formula, space group, method, net magnetic moment μ [μ_B/atom], experiment
tetragonal copper mercury gallium selenide CuHg2GaSe4, "I-4, No. 82", r²SCAN+rVV10, 0.00, -
rhombohedral Gd2C (digadolinium carbide), "R-3m, No. 166", r²SCAN+rVV10, 5.18, "saturation moment per atom = 5.2 μB (anti-CdCl2-type layered rhombohedral, single crystal, 2 K, vibrating sample magnetometry)"
monoclinic Ni-Au-Bi compound NiAuBi3, "P2_1/m, No. 11", DFT (PBEsol), 0.00, -
orthorhombic tungsten boride W3B2, "Cmmm, No. 65", r2SCAN meta-GGA, 0.00, -